| Crystal | Space group | System | observed | Method | Remark | Magnetic moment per atom [μB/atom] |
|---|---|---|---|---|---|---|
| Co2NiIn2 | R3m, No. 160 | - | - | PBEsol | - | 0.6 |
| Ta4RuCo7 | P2/m, No. 10 | (001)-plane biaxial strain: +2.4% | - | GAM | - | 0.7 |
| CaCoNiSn2 | I-4m2, No. 119 | - | - | r2SCAN | - | 0.3 |
| TiTa4Fe5 | P4/mmm, No. 123 | (001)-plane biaxial strain: -2.4% | - | PBEsol+SOC | - | 0.3 |
| FeNiAg2 | P4mm, No. 99 | - | - | LDA | - | 0.8 |
| MnCrF6 | R-3 | - | - | PBEsol | - | 0.9 |
| Ti4CoCu | P4/mmm, No. 123 | (110)-plane biaxial strain: -0.5% | - | PBEsol | - | 0.0 |
| hexagonal Mn3Ga | - | - | saturation moment per atom = 0.015 μB (Ni3Sn type (D0_19), 0 K, from saturation magnetization) | LDA | - | 2.0 |
| Sr3Cr2O8 | R-3m, No. 166 | +1.5% [0001] uniaxial strain | unstrained Sr3Cr2O8 (monoclinic, orbitally ordered, C2/c): saturation moment per atom = 0.1515 μB (single crystal, in a saturating field, 1.5 K, pulsed high-field magnetisation) | PBEsol | - | 0.2 |
| Cr3Al4 | I4/mmm | -0.8% biaxial strain in the (001) plane | - | PBEsol | - | 0.3 |
| FeCoNi6B4 | Amm2, No. 38 | - | - | r2SCAN | - | 0.4 |
| Na3MnO4 | I-42m, No. 121 | - | - | TM | - | 0.2 |
| CaMoMnP2 | I-4m2, No. 119 | - | - | r2SCAN | doubtful: it relaxed to a cell whose proportions differ from the given one's by over 8% | 0.6 |
| ScCrO4 | I4_1/amd, No. 141 | ferromagnetic | - | r2SCAN | - | 0.2 |
| MoAgCl6 | R-3, No. 148 | +1% [1-100] uniaxial strain | - | HISS | - | 0.1 |
| PuPt2 | Fd-3m, No. 227 | - | - | r2SCAN | - | 1.8 |